Simulation summary

According to G0W0 with the Wannier-Mott model (from r2SCAN), LiGe2N3 [Cmc21] (remark: with the binding by the Wannier-Mott model) has a calculated optical gap by G0W0 and the Bethe-Salpeter equation of 4.65 eV and an energy of the lowest direct exciton by G0W0 and the Bethe-Salpeter equation of 4.65 eV. When it is measured, the band gap is 4.16 eV. According to G0W0 with the Wannier-Mott model (from r2SCAN), magnesium cadmium selenide (Mg₂Cd₃Se₅) [#119] (remark: with the binding by the Wannier-Mott model) has a calculated optical gap by G0W0 and the Bethe-Salpeter equation of 2.59 eV and an energy of the lowest direct exciton by G0W0 and the Bethe-Salpeter equation of 2.59 eV.